{"formula": "Sc2AlN3", "sg": "C2/c, no. 15", "xc": "HSE06", "avg. NN distance at the Al site (6 neighbors) [Å]": 2.135}
{"formula": "In4Al2As3P3", "sg": "P3m1, no. 156", "xc": "HISS+SOC", "calculated band-gap energy [eV]": 1.6}
{"formula": "Cu4P", "sg": "I4/m", "xc": "r2SCAN", "calculated band-gap energy [eV]": 0.0}
{"formula": "Hf3Ir2Cu", "sg": "P4/mmm, no. 123", "xc": "HSE06", "atomic volume [Å3/atom]": 17}
{"formula": "Ca4Ga6O13", "sg": "I-43m, no. 217", "xc": "PBEsol", "Poisson's ratio (Hill)": 0.370, "longitudinal wave velocity of the polycrystalline aggregate [km s⁻¹]": 5.947, "shear sound speed (polycrystalline) [km s⁻¹]": 2.701, "θ_D from the mean sound velocity [K]": 362.0}
{"formula": "SrLaNO", "sg": "R3m, no. 160", "xc": "PET-OMat-S (machine-learned potential)", "bulk modulus K [GPa]": 97}
{"formula": "MgZn2O3", "sg": "Imm2, no. 44", "xc": "mBEEF", "energy relative to the P-3m1 phase [meV atom⁻¹]": -75.81}
{"formula": "V3Sn", "sg": "P4/mmm, no. 123", "measured": "V3Sn (Pm-3n): electron–phonon coupling constant 0.56 (by McMillan's formula, McMillan equation)", "xc": "r2SCAN", "basal-plane ρ_e-ph at 300 K [μΩ-cm]": 40.65, "c-axis electron-phonon resistivity at 300 K [μΩ-cm]": 50.41, "EPC constant λ": 0.449, "electronic mean free path at T = 300 K [nm]": 3.414}
{"formula": "In2Al5As6Sb", "sg": "R3m, no. 160", "case": "-2.25% biaxial strain in the (0001) plane", "xc": "MACE-MPA-0+D3(BJ) (machine-learned potential)", "energy relative to the unstrained structure [meV atom⁻¹]": 10.66, "average in-plane normal stress (+ tensile, − compressive) [GPa]": -3.100}
{"formula": "AgCuIn2Se4", "sg": "I-42m, no. 121", "measured": "AgCuIn2Se4 (alloy, I-42d): band gap 1.09 eV (film, 300 K, optical transmission)", "xc": "HSEsol", "calculated band-gap energy [eV]": 0.5}
{"formula": "InGa3AlSb5", "sg": "R3m", "xc": "HISS", "electron band mass [mₑ]": 0.06}
{"formula": "Pt2Si", "sg": "I4/mmm", "measured": "Pt2Si (I4/mmm): resistivity 35.2 μΩ cm (film, 295 K, four-point probe)", "xc": "r2SCAN", "room-temperature resistivity [μΩ-cm]": 4}
{"formula": "CdP2", "sg": "I4122, no. 98", "xc": "PBEsol", "Hill shear modulus [GPa]": 28.12, "modulus of elasticity (Hill average) [GPa]": 72.02, "c11 [GPa]": 65.17, "c12 [GPa]": 46.33, "c13 [GPa]": 41.32, "c33 [GPa]": 116.2}
{"formula": "BaB2ZrO6", "sg": "R-3, no. 148", "xc": "PBEsol", "formation energy from the elements [eV atom⁻¹]": -3.0}
{"formula": "CaTaNO2", "sg": "P4mm, no. 99", "xc": "LDA", "formation energy from the elements [eV atom⁻¹]": -2.8}
{"formula": "BeHg4Se5", "sg": "I-4, no. 82", "case": "-1% biaxial strain in the (001) plane", "xc": "HSE06", "calculated band-gap energy [eV]": 0.6}